DFT results

NbMoCo4 (space group F-43m) by MACE-MPA-0 (machine-learned potential) -> bulk modulus 212 GPa
AlInPSb (space group #25), neutral aluminum-on-indium antisite (Al_In), 32-site supercell, all Δμ = 0 relative to the elemental phases by DFT (LDA) (remark: doubtful: it includes the strain energy of another functional's geometry) -> defect formation energy -0.24 eV
delta-WN (space group P-6m2), (11-20) surface, 5.7 Å film by DFT (LDA) (remark: doubtful: it includes the strain energy of another functional's geometry) -> surface energy 2.28 J/m2
GeSeSn2Te2 (space group #156), neutral selenium self-interstitial (Se_i), 24-site supercell, all Δμ = 0 relative to the elemental phases by DFT-r2SCAN -> defect formation energy 1.39 eV
pyrite-type palladium diantimonide(0 0 1) surface, 9.8-Å-thick slab by DFT-PBEsol -> work function 4.42 eV
GeO4Si(1 0 0) surface (space group #113), 6.5-Å-thick slab by revPBE+D3(BJ) -> electron affinity 5.20 eV
layered hexagonal aluminum nitride(10-10) surface, 5.7-Å-thick slab by HSE06@PBE -> theoretical smallest direct gap 2.898 eV; vs measured: AlN (F-43m): smallest direct gap = 5.93 eV (film, spectroscopic ellipsometry)
Al3B2P2As3 (space group R3m), C substituting for P (next to 1 B), 1 in 6 by DFT-PBE -> lattice constant a 3.668 Å, lattice constant c 46.27 Å, mean distance from the doped site to its nearest neighbour 1.572 Å, change in volume per atom -3.725 %